According to AM05, Mn2NBr (P3m1, trigonal) (at the lattice parameters of Co2NBr) has a DOS within ~0.2 eV of EF of 0.747 states/eV per atom, a spin polarization P close to the Fermi level of 67.80 % and a maximum site-projected spin moment of 2.817 Bohr magnetons.

At the PBEsol level, CrTiN2 (P6_3/mmc, hexagonal) (remark: doubtful) shows a DOS within ~0.2 eV of EF of 0.500 states/eV per atom and a spin polarization P close to the Fermi level of -25.06 %.

At the RPBE level, Li2NbOsS6 (R3, rhombohedral) shows a DOS within ~0.2 eV of EF of 0.647 states/eV per atom.

According to PBE, fcc ScH2 has a DOS within ~0.2 eV of EF of 0.231 states/eV per atom and a mean carrier speed at the Fermi energy of 5.710 10⁵ m/s.

According to PBEsol, Pt2Ni2SiGe3 (Pm, monoclinic) has a DOS within ~0.2 eV of EF of 0.345 states/eV per atom.

At the PBE+D3(BJ) level, Se (C2/m, monoclinic) (remark: doubtful) shows a DOS within ~0.2 eV of EF of 0.172 states/eV per atom.

At the rSCAN level, HfSc3N4 (Pm-3m, cubic) shows a DOS within ~0.2 eV of EF of 0.140 states/eV per atom.

According to LDA, Au2SiP2 (Cmcm) (at 1.5 GPa) has a DOS within ~0.2 eV of EF of 0.308 states/eV per atom.

At the revTPSS level, CoMo (Pm-3m, cubic) (at the lattice parameters of WMo) shows a DOS within ~0.2 eV of EF of 1.023 states/eV per atom, a spin polarization P close to the Fermi level of 13.94 % and a maximum site-projected spin moment of 1.761 Bohr magnetons.

At the PBEsol level, ordered Sn0.25Ge0.75 (P-4m2, tetragonal) (under uniaxial strain of +2% in the [110] direction, other dimensions fixed) shows a DOS within ~0.2 eV of EF of 0.065 states/eV per atom, a strain-induced change in total energy of 2.716 meV per atom and a σ_uniaxial (tensile > 0) of 1.821 GPa.

According to PBE, TaNbCN (P4/mmm, tetragonal) (+4.5% axial strain in the [001] direction) has a DOS within ~0.2 eV of EF of 0.400 states/eV per atom, a mean carrier speed at the Fermi energy of 8.047 10⁵ m/s, a strain-induced change in total energy of 35.39 meV per atom and a σ_uniaxial (tensile > 0) of 21.74 GPa.

According to LDA, TiSe2 (P6_3/mmc, hexagonal) (P = 2 GPa) (remark: doubtful) has a DOS within ~0.2 eV of EF of 0.358 states/eV per atom.

At the PBEsol level, Ti4CN3 (Pm-3m) (at 7.5 GPa) shows a DOS within ~0.2 eV of EF of 0.352 states/eV per atom.

At the PBEsol level, Cu2CdSnO4 (P-3m1, trigonal) (P = 8 GPa) (remark: doubtful) shows a DOS within ~0.2 eV of EF of 0.395 states/eV per atom.

According to PBE, FeCoPtNi (Pmmm, orthorhombic) has a DOS within ~0.2 eV of EF of 0.674 states/eV per atom, a spin polarization P close to the Fermi level of -41.66 % and a maximum site-projected spin moment of 2.905 Bohr magnetons.

According to LDA, VSi2 (P6222) (on the lattice of TaSi2) has a DOS within ~0.2 eV of EF of 0.625 states/eV per atom.

At the r²SCAN level, Fe (Im-3m, cubic) shows a DOS within ~0.2 eV of EF of 0.749 states/eV per atom, a mean carrier speed at the Fermi energy of 4.411 10⁵ m/s, a spin polarization P close to the Fermi level of -67.60 % and a maximum site-projected spin moment of 2.692 Bohr magnetons. As measured, Fe (Im-3m) has an ordered moment of 2.2 μB (for Fe, neutron scattering).

At the PBEsol level, ordered Ta0.2Nb0.8N (Amm2, orthorhombic) shows a DOS within ~0.2 eV of EF of 0.112 states/eV per atom.

At the AM05+U level, Sr2NbTiO6 (P4/mmm) shows a DOS within ~0.2 eV of EF of 0.191 states/eV per atom.

At the PBEsol level, HfTaSi2 (Pmm2, orthorhombic) (at the lattice parameters of TiTaSi2) shows a DOS within ~0.2 eV of EF of 0.482 states/eV per atom and a mean carrier speed at the Fermi energy of 6.031 10⁵ m/s.

According to PBE, LaTaP2Br2 (R-3m) has a DOS within ~0.2 eV of EF of 0.291 states/eV per atom.

At the r²SCAN level, Zr3MoN4 (Cmmm, orthorhombic) (-0.75% axial strain in the [010] direction) shows a DOS within ~0.2 eV of EF of 0.287 states/eV per atom.

According to PBEsol, Zr2MoRh3 (R-3m, rhombohedral) ((0001) biaxial strain, ε = -1.5%) has a DOS within ~0.2 eV of EF of 0.860 states/eV per atom.

At the PBE level, CoFeB (Ima2, orthorhombic) shows a DOS within ~0.2 eV of EF of 0.697 states/eV per atom, a spin polarization P close to the Fermi level of -21.52 % and a maximum site-projected spin moment of 1.989 Bohr magnetons.

At the PW91 level, Hf2CoPt3Si4 (C222, orthorhombic) (remark: doubtful: the smearing may have much effect on the result) shows a DOS within ~0.2 eV of EF of 0.528 states/eV per atom, a spin polarization P close to the Fermi level of 12.67 % and a maximum site-projected spin moment of 0.628 Bohr magnetons.

At the PBEsol level, Mo2BC (I-4m2) (-1% biaxial strain in the (001) plane) shows a DOS within ~0.2 eV of EF of 0.485 states/eV per atom, a strain-induced change in total energy of 2.847 meV per atom and a mean in-plane normal stress in the tension-positive convention of -3.793 GPa.

According to revPBE, NiAgSi4 (P4/mmm, tetragonal) (P = 6 GPa) (remark: doubtful: it relaxed to a cell whose proportions differ from the given one's by over 8%) has a DOS within ~0.2 eV of EF of 0.405 states/eV per atom.

According to PBE, Dy2O3 (P-3m1, trigonal) has a DOS within ~0.2 eV of EF of 4.916 states/eV per atom, a spin polarization P close to the Fermi level of -100 % and a maximum site-projected spin moment of 4.877 Bohr magnetons.

According to PBE, TaNb2Ru3 (P4/mmm, tetragonal) ((100) biaxial strain, ε = -1.2%) has a DOS within ~0.2 eV of EF of 1.029 states/eV per atom, a strain-induced change in total energy of 4.935 meV per atom and a mean in-plane normal stress in the tension-positive convention of -3.867 GPa.

According to rSCAN, MnP-type NiSi (Pnma) (-3% biaxial strain in the (001) plane, other dimensions held) has a DOS within ~0.2 eV of EF of 0.268 states/eV per atom.

At the WC level, Cu3PTe4 (I-42m) (+2% biaxial strain in the (100) plane, other dimensions held) shows a DOS within ~0.2 eV of EF of 0.307 states/eV per atom.

According to PBE, 3R-TaS2 (R3m, rhombohedral) has a DOS within ~0.2 eV of EF of 0.726 states/eV per atom and a mean carrier speed at the Fermi energy of 2.800 10⁵ m/s.